Simulation summary

ordered In0.75Ga0.25Se0.75S0.25 (#156), at a (0001) biaxial strain of -2%, indices referred to the ordered structure's axes | PBE+D3(BJ) | a: 3.842 Å | c: 16.66 Å
BiPO4 (#63) | DFT (LDA) | atomic volume: 13.1 A^3/atom [measured: BiPO4 (P21/m): volume = 13.44 Å³/atom (diffraction)]
(001)-oriented B1 GdN surface, 7.3-Å-thick slab | DFT (PBEsol) (remark: doubtful: it includes the strain energy of another functional's geometry) | E_surf: 1.01 J m-2
(100)-oriented KLaTi2O6 surface (#121), 8.2-Å-thick slab | DFT (LDA) | E_vac − E_VBM: 6.41 eV
(100)-oriented ordered YSc0.5In0.5N2 surface (#139), 9.5-Å-thick slab | PBE0 | theoretical band gap: 1.98 eV
ZrS2 (P21/c), (010) surface, 6.3 Å film | DFT (PBE) | theoretical lowest direct band-gap energy E_dir: 1.071 eV
MnBiS2Cl (C2/m) | DFT (PBEsol) | largest single-site spin moment (m_max): 4.253 μB
C49 HfSi2 (Cmcm), neutral Si vacancy (next to 4 Hf and 4 Si), 30-atom cell | DFT (PBEsol) | DOS near EF (about ±0.4 eV): 0.250 states/eV per atom
(010)-oriented ordered Zr0.5Ti0.5Si surface (#26), 5.2-Å-thick slab | DFT (PBE) | DOS near EF (about ±0.2 eV): 1.214 states/eV per atom
(0001)-oriented hexagonal-diamond Ge surface (#194), H-capped slab of thickness 13.4 Å | DFT (PBEsol) | work function φ: 4.20 eV
ordered LuTa0.5Nb0.5O4 (#3) | DFT (PBEsol) (remark: doubtful) | conduction-band effective mass: 2.39 mₑ
(010)-oriented ordered In0.25Ga0.75N surface (#8), 4.9-Å-thick slab | DFT (PBEsol) | E_vac − E_VBM: 5.49 eV
ZrSnS4 (#10), isolated sheet, 3-layer-thick film | PBE+D3(BJ) | mean distance to the closest neighbouring atom: 2.554 Å | thickness between the outermost atoms: 14.51 Å | mean interlayer d-spacing: 5.780 Å
ordered Hf0.25Ti0.75O2 (#71) | DFT (PBE) (remark: doubtful: it includes the strain energy of another functional's geometry) | mixing energy relative to TiO2 and HfO2 in the P42/mnm structure: 15.19 meV atom⁻¹
(110)-oriented Co3Pd surface (#47), 6.2-Å-thick slab | MEAM (force field) | E_surf: 1.99 J m-2
MnFeGe2 (#4) | DFT (PBE) | atomic volume: 13.1 A^3/atom